Simulation summary

HSE12s predicts that TiIn₃ (I4/mmm) (remark: without LO-TO splitting) has an ω_max(Γ) of 201 cm⁻¹. GGA-PBEsol gives Rb₂LiIrBr₆ (P-3m1) (remark: without LO-TO splitting) an ω_max(Γ) of 274 cm⁻¹. PET-OMAD-S (machine-learned potential) gives ordered W₀.₅Mo₀.₅Ru (I4/mmm) (remark: without LO-TO splitting) an ω_max(Γ) of 220 cm⁻¹. r²SCAN+D3(BJ)-ATM gives BaTlO₆I (P312) (remark: without LO-TO splitting) an ω_max(Γ) of 691 cm⁻¹. MACE-MPA-0 (machine-learned potential) predicts that Al₂AuZn₃ (R-3m) (remark: without LO-TO splitting) has an ω_max(Γ) of 293 cm⁻¹. PET-MAD-S 1.6 (machine-learned potential) gives CsScS₂ (P6₃/mmc) (remark: without LO-TO splitting) an ω_max(Γ) of 363 cm⁻¹. PET-OMat-S (machine-learned potential) gives TaRuNiCu (Pmmm) (-0.8% biaxial strain in the (001) plane) (remark: without LO-TO splitting) an ω_max(Γ) of 253 cm⁻¹. DFT-LDA gives hexagonal WSi2 (P6222) (remark: without LO-TO splitting) an ω_max(Γ) of 424 cm⁻¹. As measured, WSi2 (I4/mmm) has a highest zone-centre phonon of 450 cm⁻¹ (film, Raman scattering). GGA-PBEsol gives LiTiPdTl (F-43m) (remark: without LO-TO splitting) an ω_max(Γ) of 380 cm⁻¹. rVV10 predicts that TiPt₂Se₆ (P-3m1) (at 4 GPa) (remark: without LO-TO splitting) has an ω_max(Γ) of 280 cm⁻¹. r²SCAN predicts that GaB₂As₃ (P3m1) (remark: without LO-TO splitting) has an ω_max(Γ) of 668 cm⁻¹. r²SCAN predicts that Gd₂AsN (P4/mmm) (remark: without LO-TO splitting) has an ω_max(Γ) of 240 cm⁻¹.